BaSrMg2Si2 [P4mm], -3.6% uniaxial strain along [100] by LDA → density of states within about 0.2 eV of the Fermi level 0.116 states/eV per atom, energy relative to the unstrained cell 8.845 meV/atom, uniaxial stress, positive in tension -3.073 GPa
Sr4As2ClBr [Cmmm], P2/m order with 62% unlike pairs by HSE06 → energy relative to the P2/m order with 46% unlike pairs 67.38 meV/atom
FePd6Co [P4/mmm] by PET-OMat-S (machine-learned potential) → shear modulus (Hill average) 63.47 GPa, Young's modulus (Hill average) 166.0 GPa, elastic constant C11 193.7 GPa, elastic constant C12 120.2 GPa, elastic constant C13 117.8 GPa, elastic constant C33 194.7 GPa
naphthalene (C<sub>10</sub>H<sub>8</sub>), at 1 GPa by B3PW91 → theoretical smallest direct gap 4.312 eV [experimental value: C10H8 (P21/c) at ambient pressure: optical gap = 3.9 eV (lowest singlet exciton)]